Computed values

formula & symmetry & case & theory & remark & maximum zone-center phonon frequency (no LO-TO splitting) [cm^-1] & measured \\
\hline
wurtzite gallium mononitride & P6$_{3}$mc & uniaxial strain ε = +1% along [1$\bar{1}$00] & GFN1-xTB (tight binding) & without LO-TO splitting & 460 & unstrained GaN (P63mc): highest zone-centre phonon = 692 cm⁻¹ (300 K, inelastic x-ray scattering) \\
chromium(III) nitride & P$\bar{6}$m2 & - & GGA-PBE & without LO-TO splitting & 574 & CrN (Fm-3m): highest zone-centre phonon = 403 cm⁻¹ (film, 300 K, far-infrared ellipsometry) \\